First-principles data

orthorhombic In2Ga3P3Te3 [Pmm2]
functional: SCAN
remark: doubtful: it includes the strain energy of another functional's geometry
formation energy per atom: -0.34 eV atom⁻¹

Mg2CdSc6In3 [C2/m], +2.4% biaxial strain in the (100) plane, other dimensions held
functional: HISS
calculated energy gap: 0.00 eV

monoclinic SnPb4SeTe4 [C2/m], +2% uniaxial strain along [001]
functional: hybrid DFT (HSE06)
cell length a: 15.04 angstrom
lattice parameter b: 4.506 angstrom
lattice constant c: 11.33 angstrom
density: 7.684 g/cm3
mean nearest-neighbour distance: 3.155 angstrom
shortest bond length from Sn to its first coordination sphere: 3.180 angstrom

rhombohedral ScZrN2 [R-3m]
functional: DFT (PBEsol)
compression modulus: 240 GPa

tetragonal Sc3Ru2Ga [P4/mmm]
functional: PET-OMat-S (machine-learned potential)
stiffness matrix element C44: 50.36 GPa
Poisson's ratio (Voigt–Reuss–Hill average): 0.300
longitudinal sound speed in the polycrystalline material: 5.267 km/s
polycrystalline shear wave velocity: 2.817 km/s
Debye characteristic temperature from elastic data: 361.3 K

tetragonal Ba2YO3F [P4/nmm]
functional: r²SCAN+D3(BJ)
formation energy per atom: -3.52 eV atom⁻¹

tetragonal NbRu2Ni [P4/mmm]
functional: DFT (r2SCAN)
cell volume per atom: 13.7 Å³ per atom

tetragonal NbAu3 [P4/nmm]
functional: MACE-MPA-0 (machine-learned potential)
remark: doubtful: the cell is unstable against strain in DFT
G_Hill: 24.17 GPa
aggregate Young's modulus Y (VRH): 68.52 GPa
stiffness matrix element C11: 149.1 GPa
stiffness matrix element C12: 144.2 GPa
stiffness matrix element C13: 116.0 GPa
stiffness matrix element C33: 190.8 GPa

orthorhombic SrPbHf2O6 [Imm2]
functional: DFT (r2SCAN)
compression modulus: 172 GPa

tetragonal nickel germanide [I4_1/amd]
functional: DFT (PBEsol)
cell volume per atom: 12.6 Å³ per atom
lab value: NiGe (Pnma): volume 13.40 Å³/atom (diffraction)

tetragonal MgTaPt2 [P4/mmm]
functional: DFT (r2SCAN)
formation energy per atom: -0.80 eV atom⁻¹

monoclinic CsAlS2 [C2/c]
functional: DFT (PBEsol)
calculated energy gap: 3.46 eV

K2NaBi [P63/mmc], -3% biaxial strain in the (0001) plane
functional: DFT (PBEsol)
lowest zone-center optical phonon frequency (negative if imaginary): 32.65 cm-1

trigonal ZrTi2SSe5 [P3m1]
functional: HSE06+D3(BJ)
stiffness matrix element C44: 23.57 GPa
Poisson's ratio (Voigt–Reuss–Hill average): 0.191

orthorhombic copper germanium sulfide [Imm2]
functional: hybrid DFT (HSE06)
remark: doubtful
calculated energy gap: 0.75 eV
lab value: Cu2GeS3 (Cc): band gap 1.59 eV (exciton photoluminescence)

monoclinic Li3BrICl [Cc]
functional: DFT (PBEsol)
cell volume per atom: 25.1 Å³ per atom

tetragonal BeZnTe2 [P-4m2]
functional: DFT (PBEsol)
relative permittivity εr (electronic contribution, averaged over directions): 8.237
isotropically averaged refractive index n(λ → ∞): 2.870
birefringence (ne − no): 0.014

orthorhombic Nb2Ti2CN2 [Imm2]
functional: SevenNet-0 (machine-learned potential)
G_Hill: 112.6 GPa
aggregate Young's modulus Y (VRH): 291.6 GPa
Poisson's ratio (Voigt–Reuss–Hill average): 0.295
longitudinal sound speed in the polycrystalline material: 7.724 km/s
polycrystalline shear wave velocity: 4.167 km/s
Debye characteristic temperature from elastic data: 608.9 K

monoclinic NbV2N [C2/m]
functional: DFT (r2SCAN)
average distance from the Nb site to its 2 nearest neighbors: 2.218 angstrom

monoclinic aluminum phosphate [P2_1], +2.4% biaxial strain in the (001) plane, other dimensions held
functional: hybrid DFT (HSE06)
calculated smallest valence-to-conduction band gap at the same k-point: 7.251 eV
ΔE vs. the undeformed cell: 1.772 meV/atom
half-trace of the in-plane stress tensor (compression negative): 0.769 GPa

Cd2MnSe3 [P63mc]
functional: DFT (PBEsol)
remark: not the ground state
stiffness matrix element C44: 12.09 GPa
largest atomic spin magnetic moment: 4.323 μ_B
Poisson's ratio (Voigt–Reuss–Hill average): 0.379
longitudinal sound speed in the polycrystalline material: 3.671 km/s
polycrystalline shear wave velocity: 1.623 km/s
Debye characteristic temperature from elastic data: 182.1 K

orthorhombic Y4Bi3Sb [Cmmm]
functional: PET-OMat-S (machine-learned potential)
cell volume per atom: 31.4 Å³ per atom

cubic Y3AlO [Pm-3m]
functional: DFT (PBEsol)
cell volume per atom: 20.4 Å³ per atom

trigonal Zr2S [P-3m1]
functional: DFT (r2SCAN)
mean density of states in a window of roughly ±0.2 eV centred on EF: 0.350 states/eV per atom
mean carrier speed at the Fermi energy: 3.906 10⁵ m/s
G_Hill: 53.21 GPa
aggregate Young's modulus Y (VRH): 140.1 GPa
stiffness matrix element C11: 192.8 GPa
stiffness matrix element C12: 79.19 GPa